{"compound": "PtNi3Al4", "space_group": "R3", "system": "+1% uniaxial strain along [0001], other dimensions held", "method": "PBEsol", "average nearest-neighbor distance [Å]": 2.428, "shortest bond length from Ni to its first coordination sphere [Å]": 2.417, "longest Ni–neighbour distance in the first coordination sphere [Å]": 2.916}
{"compound": "ordered In1.5Al1.5NSb2", "space_group": "P3m1, No. 156", "method": "PBEsol", "electronic density of states near the Fermi level (within about 0.4 eV) [states/eV per atom]": 0.268}
{"compound": "LaCeNiO4", "space_group": "I4mm, No. 107", "system": "biaxial ε∥ = -1.5%, (001) plane", "method": "PBE", "remark": "doubtful", "out-of-plane strain normal to (001) [%]": 1.132}
{"compound": "ordered In0.5Al0.5P0.5As0.5", "space_group": "P3m1, No. 156", "system": "biaxial ε∥ = +1%, (0001) plane", "method": "PBEsol", "volume [Å3/atom]": 24.5}
{"compound": "AgLiCl2", "space_group": "R-3m, No. 166", "system": "+1% uniaxial strain parallel to [0001]", "method": "PBE+D3", "E(ε) − E(0) [meV atom⁻¹]": 0.242, "uniaxial stress σ (positive in tension) [GPa]": 0.418}
{"compound": "fluorite calcium fluoride", "observed": "highest zone-centre phonon = 320 cm⁻¹ (fluorite, Raman spectroscopy)", "method": "PBE", "remark": "without LO-TO splitting", "maximum zone-center phonon frequency (no LO-TO splitting) [cm-1]": 307}
{"compound": "Al4C2Ge", "space_group": "R3m", "system": "at 8 GPa", "method": "PBE", "electronic density of states near the Fermi level (within about 0.2 eV) [states/eV per atom]": 0.273}
{"compound": "MgPbO2", "space_group": "P4/nmm, No. 129", "method": "PBEsol", "remark": "doubtful: it includes the strain energy of another functional's geometry", "formation energy [eV per atom]": -1.72}
{"compound": "2H-WSe2", "space_group": "P63/mmc", "system": "+1.2% biaxial strain in the (0001) plane", "method": "PBE+D3(BJ)", "out-of-plane strain normal to (0001) [%]": -0.449}
{"compound": "In6PAs4Sb", "space_group": "Pm", "method": "PET-OMAD-S+D3(BJ) (machine-learned potential)", "lowest zone-center optical phonon frequency (negative if imaginary) [cm-1]": 28.75}
{"compound": "ordered Ge0.5Si2.5N4", "space_group": "Pm, No. 6", "system": "+2% strain along the [010] axis, no transverse cell relaxation", "method": "HSE06@PBE", "theoretical minimum direct energy gap [eV]": 5.568}
{"compound": "NiCo2Al2", "space_group": "P3m1, No. 156", "method": "MACE-MPA-0 (machine-learned potential)", "lowest zone-center optical phonon frequency (negative if imaginary) [cm-1]": 124.6}
{"compound": "ZnGeCSe", "space_group": "I2_12_12_1, No. 24", "system": "at 10 gigapascals", "method": "PBEsol", "theoretical band gap [eV]": 0.00}
{"compound": "ordered Ga1.5Al0.5O3", "space_group": "R3, No. 146", "system": "+3.6% uniaxial strain parallel to [11-20]", "method": "PBEsol", "average lateral strain [%]": -0.964}
{"compound": "ordered InSb0.5P0.5", "space_group": "P-4m2, No. 115", "system": "in the unit cell of In2AsP", "method": "mBJ+SOC", "theoretical minimum direct energy gap [eV]": 0.504}
{"compound": "LiCrMn3O8", "space_group": "P-1, No. 2", "method": "HSE06", "total magnetic moment per atom [μ_B/atom]": 0.00}